Calculated properties

Crystal & Space group & Case & Functional & Incompressibility [GPa] & observed \\
\hline
ordered Ta0.5Nb0.5As & Imm2, no. 44 & - & vdW-DF2 & 135 & - \\
NBT & C2/m, no. 12 & - & r²SCAN & 72 & - \\
Sc2CoAl & P4/mmm, no. 123 & - & MACE-MPA-0 (machine-learned potential) & 89 & - \\
BaSrZr2O6 & Pmm2, no. 25 & - & GGA-PBEsol & 155 & - \\
AcFeO6I & P312, no. 149 & - & SevenNet-0 (machine-learned potential) & 105 & - \\
ScCsSe2 & R-3m, no. 166 & - & GGA-PBEsol & 42 & - \\
In6AlN7 & I4/mmm, no. 139 & - & PET-OMat-S (machine-learned potential) & 159 & - \\
In2SnF6 & C2/m, no. 12 & - & PET-OMat-S (machine-learned potential) & 14 & - \\
half-Heusler zirconium nickel stannide & - & - & BLYP & 112 & - \\
aluminium monotelluride & Fm-3m, no. 225 & constrained to the InTe lattice & r²SCAN & 21 & - \\
ZnAl3AsTe4 & P1, no. 1 & - & PET-OMAD-S (machine-learned potential) & 37 & - \\
ordered Sn0.5Ge2.5N4 & F-43m, no. 216 & - & GGA-PBEsol & 219 & - \\
Ni3In & I4/mmm, no. 139 & - & PET-OMat-S (machine-learned potential) & 156 & - \\
CaPtPd2 & P4/mmm, no. 123 & - & PET-OMat-S (machine-learned potential) & 106 & - \\
BaZrN2 & R-3m, no. 166 & - & HSE & 152 & - \\
MoCo3Si5 & P3m1, no. 156 & - & GGA-PBEsol & 201 & - \\
InSeO3F & P-1 & - & SevenNet-0 (machine-learned potential) & 51 & - \\
V6NiBi2 & P-62m, no. 189 & constrained to the Ti6NiBi2 lattice & PET-OMat-S (machine-learned potential) & 59 & - \\
TiAlCo2 & P4/mmm & - & SevenNet-l3i5 (machine-learned potential) & 192 & - \\
Sc3Pd2In4 & P-6, no. 174 & - & PET-OMAD-S (machine-learned potential) & 86 & - \\
Zr3Se & Cmcm, no. 63 & constrained to the Ti3Se lattice & GGA-PBEsol & 269 & - \\
ordered MgS0.25Se0.75 & Pmm2, no. 25 & - & HSE & 51 & - \\
Na2Ge4O9 & Pca21, no. 29 & - & SevenNet-0 (machine-learned potential) & 69 & - \\
Ti2Al3Ru3 & R-3m, no. 166 & - & r²SCAN & 170 & - \\
bismuth orthotantalate & P2/c, no. 13 & constrained to the InTaO4 lattice & SevenNet-l3i5+D3(BJ) (machine-learned potential) & 123 & - \\
MnIrCoPb & F-43m, no. 216 & constrained to the MnIrCoGe lattice & PET-OMat-S (machine-learned potential) & 351 & - \\
TiAg2Al & Fm-3m, no. 225 & - & HSEsol & 135 & - \\
Nb4Mn4Ni4Al3Ga & P-43m, no. 215 & - & r²SCAN & 204 & - \\
cubic cuprous nitride & - & - & r²SCAN & 129 & bulk modulus 114 GPa (powder, synchrotron X-ray diffraction in a diamond anvil cell) \\
TmMn2Sn2 & I4/mmm, no. 139 & - & PET-OMat-S (machine-learned potential) & 59 & - \\
ordered HfSi1.25Ge0.75 & Cm, no. 8 & - & PET-OMat-S (machine-learned potential) & 117 & - \\
Pd4AuAgSn4 & Pm, no. 6 & - & r²SCAN & 114 & - \\